double perovskite Nd₂NiRuO₆ by r²SCAN (remark: 4f moments left out) => maximum magnetic moment on an individual atom 1.58 Bohr magnetons, μ0M 0.00 T, E(lowest non-FM order) − E(FM) -23 meV per magnetic atom
tetragonal PrNi₂GeP (space group P4/nmm, no. 129) by r²SCAN => volume per atom 16.1 Å3/atom
cubic ordered Mg₀.₂₅Zn₀.₇₅Se (space group P4̄3m, no. 215), sodium replacing magnesium by r²SCAN, against HSE06's band edges => acceptor ionization energy 0.57 eV, min(ET − EV, EC − ET) for the deepest defect level 0.57 eV
MgGeP2 (space group I-42d) by an optimally tuned hybrid with spin-orbit coupling => calculated energy gap 2.21 eV; vs measured: MgGeP2 (sphalerite, F-43m): band gap = 2.0 eV
Mg2VO3 (space group P-3m1) by HSE => volume per atom 9.5 Å3/atom
monoclinic Mg₂Cd₂Te₃Se(301̄) slab (space group C2, no. 5) by r²SCAN+rVV10 => surface formation energy 0.45 J/m^2
monoclinic Ti(CO₃)₂ (space group P2₁/c, no. 14), spin-unpolarized by r²SCAN => ΔEf -1.98 eV per atom
NaLuTi2O6 (space group Pmc21) by HSE => calculated energy gap 4.58 eV
A15 Zr₃Hg(221) slab by r²SCAN => surface formation energy 1.89 J/m^2
tetragonal PbSe₂ (lead selenide) (space group I4/mcm, no. 140) by GGA-PBEsol => volume per atom 26.2 Å3/atom
tetragonal HoAu₄ intermetallic (space group I4/m, no. 87) by r²SCAN (remark: 4f levels left out) => calculated energy gap 0.00 eV
monoclinic Sn₅O₆ (tin oxide) (space group P2₁/c, no. 14) by r²SCAN+rVV10 => calculated energy gap 1.35 eV
monoclinic SrPt₂As₂ (strontium platinum arsenide) (space group P2₁/c, no. 14), (212̄) surface by r²SCAN+rVV10 => work function 4.03 eV
monoclinic MgHg₈Zn₇O₁₆ (magnesium mercury zinc oxide) (space group C2/m, no. 12) by r²SCANh => ΔEf -1.04 eV per atom
tetragonal Sr₃AlHO₄(100) slab (space group I4/mcm, no. 140) by r²SCAN => surface formation energy 1.09 J/m^2
tetragonal Cd₈Zn₂₃PdTe₃₂ (cadmium zinc palladium telluride) (space group P4̄2m, no. 111) by r²SCAN+rVV10 => net magnetic moment μ 0.00 μB per atom
tetragonal AgZn₂InTe₄ (silver zinc indium telluride) (space group I4̄2m, no. 121) by a learned potential, harmonic, on a structure that the potential relaxed and DFT didn't => minimum optical mode frequency at Γ from a machine-learning force field (MLFF, imaginary modes negative) 40 cm-1, highest Γ-point phonon frequency without LO-TO splitting (machine-learning potential) 185 cm-1, MLIP-predicted frequency of the softest cell-doubling mode (negative for an unstable mode) 32 cm-1, most negative phonon frequency (MLIP, 0 if no imaginary modes) 0 cm-1, phonon ω_max (MLIP) 199 cm-1, average vibrational frequency calculated with a machine-learned force field 118 cm-1
rhombohedral AuScS₂ (gold scandium sulfide) (space group R3̄m, no. 166) by r²SCAN => shear modulus of elasticity 19 GPa, Young's modulus E 51 GPa
orthorhombic Nd₃Ru₂Ga₃ intermetallic (space group Cmcm, no. 63) by r²SCAN => density 8.15 g/cm3, formation energy ΔEcp relative to the most competing phases -1 meV per atom, total DOS at the Fermi energy 0.39 per eV per atom
wurtz-stannite AgCd₂GaS₄ by HISS => band gap calculated with HISS 2.72 eV, calculated excess of the smallest direct bandgap over the fundamental bandgap at the HISS level 0.00 eV; vs measured: band gap = 2.28 eV (single crystal, 297 K, optical absorption edge)
monoclinic LiSr₂Ge₂ (lithium strontium germanide) (space group C2/m, no. 12) by r²SCAN => calculated energy gap 0.00 eV
monoclinic Ag₂TiO₃ (silver titanium oxide) (space group C2/c, no. 15) by HSE => calculated energy gap 2.63 eV
triclinic Ti₄Ta₂Nb₅ intermetallic (space group P1̄, no. 2) by r²SCAN => volume per atom 17.7 Å3/atom
trigonal Sr₂Ag₆In intermetallic (space group P3̄m1, no. 164) by revTPSS => density 7.71 g/cm3, total DOS at the Fermi energy 0.45 per eV per atom